First-principles data

## monoclinic ScTaCl8 [No. 3], -1% (001) biaxial strain
PBE+D3(BJ) results
theoretical smallest direct gap: 2.153 eV

## trigonal MgCdZn2O4 [No. 156], +1.5% (0001) biaxial strain
HSE06@PBE results
theoretical smallest direct gap: 1.921 eV

## tetragonal Tl12NFBr8 [No. 83], sheared by +4.5% between the [001] and [100] axes
HSE06@PBE results
theoretical smallest direct gap: 1.701 eV

## pyrochlore silver tantalate [No. 227]
r²SCAN results
theoretical smallest direct gap: 1.959 eV

## α-aluminum(III) oxide [No. 167], -1.2% (0001) biaxial strain
GW (G₀W₀@PBE) results
theoretical smallest direct gap: 8.827 eV
experimental value: unstrained Al2O3 (sapphire, R-3c): band gap = 8.86 eV (perpendicular orientation)

## rhombohedral InAl2BP4 [No. 160], same cell size and shape as InAl2BAs4
HSE06 results
theoretical smallest direct gap: 0.871 eV

## orthorhombic ordered Sn0.25Si0.25Ge0.5 [No. 25], -1% (010) biaxial strain
r2SCAN0 results
remark: doubtful: the step to a band edge, which was taken from another method's bands, may not hold here
theoretical smallest direct gap: 1.378 eV

## rhombohedral K2TaNbO6 [No. 160]
HSE06 results
theoretical smallest direct gap: 3.591 eV

## SrPbZr2O6 [I-42m], +3% biaxial strain in the (001) plane
HSE03 results
theoretical smallest direct gap: 4.278 eV

## tetragonal ordered Cs0.5K0.5F [No. 123]
GW (G₀W₀@PBE) results
theoretical smallest direct gap: 8.283 eV

## monoclinic ordered Ge0.25Si0.75O2 [No. 12], under biaxial strain of -2.4% in the (001) plane, other dimensions fixed
HSE06@PBE results
theoretical smallest direct gap: 6.725 eV

## monoclinic GaB2N2P [No. 8]
HSEsol results
theoretical smallest direct gap: 2.378 eV

## trigonal BaSr2Hf3O9 [No. 164], same cell size and shape as BaSr2Ti3O9
r²SCAN results
theoretical smallest direct gap: 4.580 eV

## trigonal lithium indium disulfide [No. 156]
PBE results
theoretical smallest direct gap: 0.646 eV
experimental value: LiInS2 (Pna21): band gap = 3.56 eV (295 K, optical transmittance)

## W2Mo2Se7Te [Pm], -1.5% biaxial strain in the (100) plane
HSE06@PBE results
theoretical smallest direct gap: 1.574 eV

## PtO2, sheet
PW91 results
theoretical smallest direct gap: 2.109 eV

## rutile magnesium difluoride
HSE06@PBE results
theoretical smallest direct gap: 9.459 eV
experimental value: band gap = 12.0 eV

## monoclinic GaAlO3 [No. 8], -1.5% axial strain in the [001] direction
PBEsol results
theoretical smallest direct gap: 3.246 eV
experimental value: GaAlO3 (alloy, R-3c): band gap = 6.45 eV (film, XPS energy-loss onset)

## HfTi2SiO8 [C2/m], +2% biaxial strain in the (001) plane
PBE results
theoretical smallest direct gap: 1.748 eV

## hexagonal barium monosulfide [No. 194], +2.4% strain along [1-100], no Poisson relaxation
PBE+D3 results
theoretical smallest direct gap: 2.335 eV
experimental value: unstrained BaS (NaCl structure, Fm-3m): smallest direct gap = 3.94 eV (2 K, at X)

## 4H-SiC [P63mc], +2% biaxial strain in the (11-20) plane, other dimensions held
PBEsol results
theoretical smallest direct gap: 3.084 eV
experimental value: unstrained SiC (3C, F-43m): smallest direct gap = 6.0 eV (298 K)

## Sr2ZrTiO6 [P4/mmm]
PBEsol results
theoretical smallest direct gap: 2.444 eV

## Hf2ZrTiO8 [C222], +1.6% uniaxial strain along [001]
HSE06 results
theoretical smallest direct gap: 4.519 eV

## h-BN [P63/mmc], +3.6% shear strain between [1-100] and [11-20]
MS2 results
theoretical smallest direct gap: 3.973 eV
experimental value: BN (hexagonal (h-BN), P63/mmc): smallest direct gap = 6.45 eV (film, doped, 300 K, photocurrent excitation spectroscopy)

## cubic thallium lead triiodide [No. 221]
MS2 results
theoretical smallest direct gap: 1.222 eV
experimental value: TlPbI3 (Cmcm): band gap = 2.3 eV

## As2Sb2S3Te3, free-standing 2D crystal
PBEsol results
theoretical smallest direct gap: 0.271 eV

## trigonal W2Mo2SeTe7 [No. 156]
rev-vdW-DF2 results
theoretical smallest direct gap: 0.632 eV

## triclinic Ag2MgHgAs2S6 [No. 1], +1.5% axial strain in the [100] direction
LDA results
theoretical smallest direct gap: 1.372 eV

## tetragonal TiGeO4 [No. 113], same cell size and shape as SnGeO4
PBE results
theoretical smallest direct gap: 1.262 eV

## trigonal Ga2AlP3 [No. 156]
HSE06@PBE results
theoretical smallest direct gap: 2.328 eV

## BiNbC2 [P63mc], at 0.5 GPa
LDA results
theoretical smallest direct gap: 0.982 eV

## tetragonal YGaP2 [No. 115]
PBE results
theoretical smallest direct gap: 0.498 eV